Computed values

Cs$_4$SnTe$_2$Se (space group Cm) was studied in r2SCAN+rVV10, where its formation energy per atom equals -1.1 eV per atom.
Within r2SCAN+rVV10, Sr$_2$Ag$_2$C$_{12}$Se$_3$ (space group P3) is found to have a K$_0$ of 94 GPa.
LiMnGeF7 (space group P2) was studied in r2SCAN+rVV10 (remark: the magnetic order is undecided), where its maximum atomic magnetic moment μ$_{max}$ equals 4.19 μ_B, its net magnetization equals 0.00 T and its FM stabilisation energy against the most favourable competing order equals -11 meV per magnetic atom.
CeOs$_5$B$_4$ (space group P2/m) was studied in r²SCAN, where its K$_0$ equals 292 GPa.
Within r2SCAN+rVV10, Ta$_8$NiSe (space group P4/nmm) is found to have a density ρ of 15.08 g/cc, an energy relative to competing phases of 51 meV/atom, a cohesion energy of 7.63 eV per atom and a density of states at the Fermi energy of 0.87 per eV per atom.
Within r²SCAN, Pt$_5$GaP (space group P4/mmm) is found to have a theoretical band gap of 0.0 eV.
In experiments on SiO2 (P3221), the density is 2.7 g/cm³ (α-quartz) and the cohesive energy is 446 kcal/mol (quartz, 298 K). alpha-quartz SiO2 (space group P3221) was studied in r²SCAN, where its density ρ equals 2.64 g/cc, its energy relative to competing phases equals -390 meV/atom and its cohesion energy equals 6.47 eV per atom.
FeHf(BO3)2 (space group P-1) was studied in r2SCAN+U, where its average volume per atom equals 10 Å^3/atom.
Rb$_2$Cu$_3$O$_4$ (space group R$\bar{3}$m) was studied in r2SCAN+rVV10, where its average volume per atom equals 16 Å^3/atom.
Experiment gives Rh2MnGe (L21, Fm-3m) a saturation moment per atom of 1.07 μB (spontaneous magnetisation at 4.2 or 5 K). Within GGA-PBE, Rh2MnGe (space group I4/mmm) is found to have a net spin moment of 0.0 Bohr magnetons per atom.
C$_5$H$_4$OS$_2$ (space group P$\bar{1}$) was studied in r2SCAN+D4, where its average volume per atom equals 12 Å^3/atom.
Within HSE06+D3, B3SeS4 (space group P1) is found to have an average volume per atom of 21 Å^3/atom.
Within r²SCAN, Mn$_2$NH$_2$ (space group C2/m) is found to have a density ρ of 5.22 g/cc, a cohesion energy of 3.40 eV per atom and a density of states at the Fermi energy of 0.093 per eV per atom.
Ti$_2$Co$_3$Si (space group P6$_3$/mmc) was studied in r²SCAN, where its net spin moment equals 0.0 Bohr magnetons per atom.
Within r2SCAN+rVV10, Sr$_2$MgHg$_3$Bi$_4$ (space group P3m1) is found to have a net spin moment of 0.0 Bohr magnetons per atom.
As measured, Bi2S3 (Pnma) has a volume of 25.35 Å³/atom (diffraction). bismuthinite (bismuth(III) sulfide) was studied in GGA-PBEsol, where its average volume per atom equals 24 Å^3/atom.
Fe$_3$Cr$_2$O$_6$ (space group P$\bar{1}$) was studied in r2SCAN+U, where its maximum atomic magnetic moment μ$_{max}$ equals 3.39 μ_B, its net magnetization equals 0.00 T and its FM stabilisation energy against the most favourable competing order equals -16 meV per magnetic atom.
Within HSE, Bi$_2$ThO$_3$Se$_2$ (space group P4/nmm) is found to have a theoretical band gap of 1.2 eV.
Tl$_2$Ti$_2$O$_5$ (space group C2/c) was studied in r2SCAN+U, where its density ρ equals 7.00 g/cc and its energy relative to competing phases equals 100 meV/atom.
Within r2SCAN linear response, Monte Carlo, KFePtF$_6$ (space group F$\bar{4}$3m) is found to have a T$_C$ from linear-response J$_{ij}$ of 600 K.
Experimentally, HfSiO4 (I41/amd) has a volume of 10.73 Å³/atom (diffraction). Within HSE, HfSiO4 (space group I41/amd) is found to have an average volume per atom of 11 Å^3/atom.
Experiment gives CdIn2O4 (Fd-3m) a volume of 13.75 Å³/atom (diffraction). Within r²SCAN, cadmium indate (space group P4$_1$22) (spin-paired calculation) is found to have an average volume per atom of 14 Å^3/atom.
Li$_2$Mn$_2$(SO$_4$)$_3$ (space group Fmm2) was studied in r2SCAN+U, where its average volume per atom equals 11 Å^3/atom.
In the lab, TlAgSe (Pnma) shows a volume of 25.11 Å³/atom (diffraction). Within GGA-PBE, TlAgSe (space group Pnma) is found to have an average volume per atom of 25 Å^3/atom.